Crystal & Symmetry & Case & Functional & Remark & Result & measured \\
\hline
GaAl2P2As & Cm & Ga(i) (q = 0) center, supercell size: 36 atoms & DFT-HSE06 & - & calculated largest energy gap near the Fermi level 1.556 eV; calculated E_gap (HOMO-LUMO) 0.000 eV & - \\
HgZn2S3 & P2_1 & Li(Hg) center, 1/4 substitution & DFT-HSE06 & - & calculated largest energy gap near the Fermi level 2.165 eV; calculated E_gap (HOMO-LUMO) 0.000 eV & - \\
Ge2Sb2SeTe4 & Cm & Sn(Sb) center (next to 2 Se and 4 Te), 1/8 substitution & DFT-HSE06 & doubtful & calculated largest energy gap near the Fermi level 0.307 eV; calculated E_gap (HOMO-LUMO) 0.000 eV & Ge2Sb2SeTe4 (alloy, R-3m): band gap 0.59 eV (film, FTIR reflectance and ellipsometry) \\
MgPb2SSe2 & Imm2 & - & revTPSS & - & calculated largest energy gap near the Fermi level 0.526 eV; calculated E_gap (HOMO-LUMO) 0.526 eV & - \\
HgZnSSe & P2221 & Sb substituting for Hg, 1 in 8 & DFT-HSE06 & - & calculated largest energy gap near the Fermi level 1.509 eV; calculated E_gap (HOMO-LUMO) 0.000 eV & - \\
ordered Ga0.25Al0.75P0.5As0.5 & R3m & - & DFT-PBEsol & - & calculated largest energy gap near the Fermi level 1.306 eV; calculated E_gap (HOMO-LUMO) 1.306 eV & - \\
chalcopyrite CdSiAs2 & - & Hg(Cd) center, 1/10 substitution & WC & - & calculated largest energy gap near the Fermi level 0.438 eV; calculated E_gap (HOMO-LUMO) 0.438 eV & undoped CdSiAs2 (I-42d): band gap 1.6 eV \\
ordered BeHg0.5Zn0.5S2 & Cm & Li(i) (q = 0) center, supercell size: 32 atoms & DFT-HSE06 & - & calculated largest energy gap near the Fermi level 1.551 eV; calculated E_gap (HOMO-LUMO) 0.657 eV; net μ_spin per cell 1 μ_B; maximum local spin moment 0.192 μ_B & - \\
BiSAt & P2_1/m & I(At) center, 1/8 substitution & HISS & - & calculated largest energy gap near the Fermi level 2.125 eV; calculated E_gap (HOMO-LUMO) 2.125 eV & - \\
Ga4BAs3Sb2 & Cm & - & MGGAC & - & calculated largest energy gap near the Fermi level 1.023 eV; calculated E_gap (HOMO-LUMO) 1.023 eV & - \\
K3CuC4N4 & R3c & Si(C) center (2-fold site), 1/8 substitution & DFT-HSE06 & - & calculated largest energy gap near the Fermi level 4.658 eV; calculated E_gap (HOMO-LUMO) 4.658 eV & - \\
Cu2HgSiS2Te2 & C2 & Ag(Cu) center, 1/8 substitution & DFT-r2SCAN & - & calculated largest energy gap near the Fermi level 0.391 eV; calculated E_gap (HOMO-LUMO) 0.391 eV & - \\